compound	space group	system	functional	calculated energy band gap [eV]	expt.
AlB2P2As	Imm2	-1% uniaxial strain along [010]	vdW-DF-cx	0.24	-
monoclinic ordered Ga₁.₅Al₀.₅O₃	Cm	+1% uniaxial strain along [001]	DFT-PBEsol	2.60	Ga1.5Al0.5O3 (alloy, monoclinic beta, C2/m): band gap = 5.15 eV (film, XPS energy loss onset)
TaV2CN2	Amm2	-0.8% biaxial strain in the (001) plane	DFT-PBE	0.00	-
wurtzite ZnS	P63mc	+3.6% shear strain between [11-20] and [1-100]	PBE0@PBE	3.87	unstrained ZnS (2H, P63mc): band gap = 3.91 eV (2 K, gap at Gamma)
orthorhombic Mo₂TiZrSi₄	Pmm2	+1% uniaxial strain along [001]	DFT-PBE	0.00	-
MnBr₂	-	2D slab	DFT-HSE06	4.18	-
rhombohedral CdCaLi₄Ge₂	R3̄m	+2% biaxial strain in the (0001) plane, other dimensions held	DFT-PBEsol	0.00	-
orthorhombic SnPbCsBr₅	Fmmm	-	HSE06@PBE	3.36	-
monoclinic Al₃Y₂BN₆	Cm	-	HSEsol	3.25	-
ZrVN2	P4/mmm	at 2.5 GPa	DFT-r2SCAN	0.00	-
AsSbSTe₂	-	2D slab, +3.2% biaxial strain in its plane	HSE06+D3(BJ)	1.12	-
t-HfO₂	-	-	GW (G0W0 from PBE)	6.13	HfO2 (phase not stated): band gap = 5.8 eV (approximate)
rhombohedral InSbSe₂Te	R3m	+2% biaxial strain in the (0001) plane	GLLB-SC	0.38	-
rhombohedral Co₃IrSi₄	R3	-1% uniaxial strain along [0001]	DFT-r2SCAN	0.00	-
monoclinic Al₄B₃P₇	Cm	-0.5% biaxial strain in the (001) plane	HSE06@PBE	1.52	-
tetragonal NbAlSr₂O₆	P4/mmm	+0.8% biaxial strain in the (001) plane	PBE0@PBE	3.21	-